DFT results

HfZrSn6S16 (space group Cm) by rev-vdW-DF2 → volume per atom 22.9 Å3/atom
LaAuZn2Ge (space group I4mm) by PET-OMat-S (machine-learned potential) → volume per atom 20.6 Å3/atom
Ba2CaAl2P4 (space group C2/m) by PET-OMat-S+D3(BJ) (machine-learned potential) → volume per atom 24.3 Å3/atom
Sc5Zn4Al (space group P4/mmm) by GGA-PBEsol → volume per atom 18.2 Å3/atom
Sr2NiCu (space group P63/mmc) by r²SCAN+rVV10 → volume per atom 29.4 Å3/atom
SrCuPtGe2 (space group I-4m2) by r²SCAN+SOC → volume per atom 19.3 Å3/atom
Y2TeSe (space group P4mm) by LDA+SOC → volume per atom 25.0 Å3/atom
Ni3Cu (space group Imm2) by GGA-PBEsol → volume per atom 10.6 Å3/atom
Ti2Co3Ir3 (space group R-3m) by MACE-MPA-0 (machine-learned potential) → volume per atom 13.3 Å3/atom
CsKScInO4 (space group P-1) by HSE → volume per atom 15.5 Å3/atom
WRu3Si2 (space group P4/mmm) by r²SCAN → volume per atom 13.1 Å3/atom
cubic SrTiO3 (space group Pm-3m) by rigid-ion Morse (force field) → volume per atom 12.1 Å3/atom; vs experiment: volume = 11.91 Å³/atom (diffraction)
Zr4PtCu (space group P4/mmm) by EAM (force field) → volume per atom 19.7 Å3/atom
W2AlGaSe8 (space group Cm) by GGA-PBEsol → volume per atom 20.9 Å3/atom
GaAl3P2As2 (space group Amm2) by PET-OMat-S (machine-learned potential) → volume per atom 22.2 Å3/atom
PdCu3Ga3 (space group P63/m) by r²SCAN → volume per atom 13.5 Å3/atom
ScHf2Rh4Zn (space group R-3m) by MACE-MPA-0 (machine-learned potential) → volume per atom 16.2 Å3/atom
Ag2PbMnCl6 (space group R-3) by PET-OMat-S (machine-learned potential) → volume per atom 26.7 Å3/atom
TaNbMo12 (space group R-3) by r²SCAN → volume per atom 15.9 Å3/atom
Ti3In (space group P4/mmm) by r²SCAN+rVV10+SOC → volume per atom 17.9 Å3/atom
AgSe2TaO7 (space group Cmcm) by rev-vdW-DF2 → volume per atom 14.0 Å3/atom; vs experiment: volume = 13.96 Å³/atom (293 K, diffraction)
YZr4N4 (space group I4/m) by GGA-PBEsol → volume per atom 13.7 Å3/atom
Zn2SnPbAs2Sb2 (space group C2) by SevenNet-0 (machine-learned potential) (remark: doubtful: it relaxed to a cell whose proportions differ from the given one's by over 8%) → volume per atom 30.3 Å3/atom
Co3Ni2 (space group R-3m) by EAM (force field) → volume per atom 11.1 Å3/atom